Formula & Space group & System & Theory & Remark & Result & experimental value \\
\hline
GdAl3BC2 & P6_3mc, No. 186 & - & PBE+U & - & largest on-site spin moment 6.880 μ_B & - \\
ZrSi3C2Ge2 & P3m1, No. 156 & under 15 GPa pressure & DFT-LDA & - & density of states N(E) averaged over approximately E_F ± 0.2 eV 0.307 states/eV per atom & - \\
Fe3CoB2 & Fmm2, No. 42 & - & GGA-PBEsol & - & net magnetization 0.93 Bohr magnetons per atom & - \\
Ta2N2PF & Pc, No. 7 & - & rev-vdW-DF2 & - & atomic volume 13.4 Å³ per atom & - \\
NiAl & C2/m & - & GGA-PBEsol & - & density of states N(E) averaged over approximately E_F ± 0.2 eV 0.515 states/eV per atom & - \\
MnNi3F8 & P2/m, No. 10 & -1.6% (001) biaxial strain & GGA-PBEsol & - & unit cell dimension a 4.610 angstrom; b-axis length 3.041 angstrom; unit-cell parameter c 9.579 angstrom; mass density 4.736 g/cm³; avg. NN distance r_NN 1.996 angstrom; shortest bond length from F to its first coordination sphere 1.982 angstrom & - \\
Sc6In2CN & Fm-3m & - & GGA-PBE & - & atomic volume 18.4 Å³ per atom & - \\
hexagonal sodium antimonide & P6_3/mmc, No. 194 & +0.75% (0001) biaxial strain & GGA-PBEsol & without LO-TO splitting & highest optical phonon frequency at Γ 203 cm-1 & - \\
nickel(II) oxide & - & sheet, keeping the CuO lattice & rSCAN & - & net magnetization 0.64 Bohr magnetons per atom & - \\
In3PAs2 & P3m1, No. 156 & - & GFN1-xTB (tight binding) & without LO-TO splitting & highest optical phonon frequency at Γ 332 cm-1 & - \\
Ge3As4 & P31c, No. 159 & - & GGA-PBEsol & - & atomic volume 24.3 Å³ per atom & - \\
AuHO2 & - & sheet & GGA-PBE & doubtful & unit cell dimension a 3.081 angstrom & - \\
Nd3Co4Ga4 & I-43m, No. 217 & - & GGA-PBE & - & heat of formation -0.43 eV/atom & - \\
NaGaTe2 & I4/mcm, No. 140 & - & GGA-PBE & doubtful: it includes the strain energy of another functional's geometry & heat of formation -0.58 eV/atom & - \\
Y2InGaSe6 & P-6m2 & - & GGA-PBEsol & - & atomic volume 26.9 Å³ per atom & - \\
Ga4PAs3 & Pm, No. 6 & under 1 GPa pressure & HSE06@PBE & - & calculated E_gap 1.55 eV & Ga4PAs3 (alloy, F-43m): band gap = 1.72 eV (film, photoluminescence) \\
trirutile zinc tantalate & - & -1.6% axial strain in the [110] direction & PET-OMat-S (machine-learned potential) & - & strain energy 2.883 meV/atom; uniaxial tensile stress (negative in compression) -4.913 GPa & - \\
Re2S3Te & P3m1, No. 156 & - & PBE+D3(BJ) & - & heat of formation -0.24 eV/atom & - \\
zinc silicon nitride & P-6m2, No. 187 & - & PBE+D3(BJ) & doubtful: the cell is unstable against strain in DFT & elastic stiffness c11 313.2 GPa; elastic stiffness c12 349.7 GPa; elastic stiffness c13 0.51 GPa; elastic stiffness c33 139.9 GPa; elastic stiffness c44 7.66 GPa & - \\
InGa3Al2P6 & Pm, No. 6 & - & GGA-PBE & - & unit cell dimension a 5.571 angstrom; b-axis length 3.942 angstrom; unit-cell parameter c 11.86 angstrom; mass density 3.596 g/cm³; avg. NN distance r_NN 2.396 angstrom; ∠(a, c) of the conventional cell 90.03 degrees & - \\
WMo3S8 & Pm, No. 6 & - & DFT-LDA & - & density of states N(E) averaged over approximately E_F ± 0.4 eV 0.315 states/eV per atom & - \\
Pb2SeTe & R-3m, No. 166 & under 1 GPa pressure & AM05 & - & lowest q = 0 optical phonon frequency ν_opt (minus sign if imaginary) 53.32 cm-1 & - \\
LaPd2Si2 & I4/mmm, No. 139 & - & RPBE & - & density of states N(E) averaged over approximately E_F ± 0.2 eV 0.521 states/eV per atom & - \\
Sb2GaP3 & P3m1 & - & SCAN & doubtful: the gap is so narrow that the bands may be inverted & electron effective mass 0.44 m_0 & - \\